Calculated properties

At the TM level, Hf_Ca (site 1 of 3) in monoclinic Ca6 O1 Si2 (#14) (site fraction 1/24) (remark: doubtful: it includes the strain energy of another functional's geometry) shows a substitution energy of 1.8 eV.
According to WC, As_Ge in orthorhombic calcium metagermanate perovskite (site fraction 1/8) (remark: doubtful: it includes the strain energy of another functional's geometry) has a substitution energy of 2.4 eV.
According to DFT-HSE06, P substituting for Zn in ZnV2O4 (I41/amd) (1 in 4) (remark: not the ground state; doubtful: it includes the strain energy of another functional's geometry) has a substitution energy of 2.8 eV.
At the DFT-r2SCAN level, Ni_Pd× in cubic Ni1 Pd1 Sn1 Ti1 (#216) (32-site supercell, all Δμ = 0 relative to the elemental phases) shows a formation energy of 0.2 eV.
According to DFT-r2SCAN, the tetragonal Mg1 Sc1 Zr2 (110) surface (#99) (4.5-Å-thick slab) has a density of states within about 0.2 eV of the Fermi level of 1.233 states/eV per atom.
At the HSEsol level, the orthorhombic Cd3 Pb1 Se2 Te2 (010) surface (#38) (10.1-Å-thick slab) shows a computed smallest direct gap of 2.267 eV.
According to DFT-HSE06, ScNi5Al4 (P4/mmm) has a density of states within about 0.4 eV of the Fermi level of 0.350 states/eV per atom.
According to HSE03, a slab cut parallel to the (110) plane of Bi1 In1 Mg1 Sn1 (~7 Å thick, indexed on the ordered crystal's axes, outermost In replaced by Pb) has a computed band gap of 0.0 eV.
According to DFT-r2SCAN, tetragonal B2 Ta2 W1 (#127) has a density of states within about 0.2 eV of the Fermi level of 0.214 states/eV per atom.
At the DFT-r2SCAN level, the tetragonal Cr5 Ir1 (110) surface (#123) (6.0-Å-thick slab) (remark: doubtful) shows a magnetic moment of 0.5 μB/atom.
As measured, ThC (Fm-3m) has a band gap of 0 eV (a metal, no gap). According to PBEsol+SOC, rock salt thorium monocarbide has a computed band gap of 0.0 eV.
According to OFR2, O_i× in orthorhombic Sc4 Se3 Te1 (#47) (32-site supercell, all Δμ = 0 relative to the elemental phases) (remark: doubtful: it includes the strain energy of another functional's geometry) has a formation energy of -4.3 eV.
At the N12 level, monoclinic As1 Ba2 Sb1 Zn1 (#11) (remark: doubtful: it includes the strain energy of another functional's geometry) shows a formation energy of -0.7 eV/atom.
Experimentally, undoped HfSe2 (1T octahedral layered, P-3m1) has a band gap of 1.13 eV. At the MS2 level, I_Se in 1T-hafnium diselenide (#164) (site fraction 1/18) shows a computed widest gap near the Fermi level of 0.730 eV and a computed gap between filled and empty levels of 0.000 eV.
According to PET-OMat-S+D3(BJ) (machine-learned potential), a sheet of Hf2TiS5Se (Cm) (2 layers) has a cleavage energy of 0.4 J/m2.
According to DFT-r2SCAN, V_Ca× (site 3 of 3) in tetragonal Ba1 Ca6 Mg2 (#123) (36-atom host supercell) has a mean outward shift of the defect site's first shell of neighbours of -0.032 Å and a largest shift of a host atom of 0.160 Å.